{"formula": "In2Ga3P4As", "sg": "Imm2", "xc": "PET-OMat-S+D3(BJ) (machine-learned potential)", "ΔE_f [eV per atom]": -0.3}
{"formula": "tetragonal B4NPAs2", "sg": "#111", "xc": "GGA-PBEsol", "ΔE_f [eV per atom]": 0.0}
{"formula": "trigonal TaMoS3Se", "sg": "#156", "case": "[1-100] axis strained uniaxially by +1%", "xc": "rev-vdW-DF2", "mean ε_trans [%]": -0.204}
{"formula": "hexagonal ordered PdCoGe0.5Si0.5", "sg": "#187", "xc": "PET-OMat-S (machine-learned potential)", "remark": "not the ground state", "C11 [GPa]": 92.38, "C12 [GPa]": 335.6, "C13 [GPa]": 98.90, "C33 [GPa]": 271.3, "C44 [GPa]": 33.70}
{"formula": "4H-carborundum", "case": "+1.2% biaxial strain parallel to (0001)", "xc": "LDA", "mean electronic dielectric constant ε_∞": 7.197, "experiment": "unstrained SiC (4-layer polytype, P63mc): electronic permittivity = 6.78 (along c, fit to measured refractive indices)"}
{"formula": "Li2AuSn", "sg": "F-43m", "xc": "PET-MAD-S 1.6 (machine-learned potential)", "bulk modulus K [GPa]": 62}
{"formula": "rhombohedral GaP (gallium monophosphide)", "sg": "#166", "case": "+1.5% (0001) biaxial strain, out-of-plane dimension fixed", "xc": "r²SCAN", "E_strained − E_unstrained [meV/atom]": 5.629, "average of the two in-plane principal stresses (tension taken as positive) [GPa]": 2.858}
{"formula": "Li6BiAs", "sg": "P4/mmm", "xc": "MACE-MPA-0 (machine-learned potential)", "volume per atom [A^3/atom]": 17}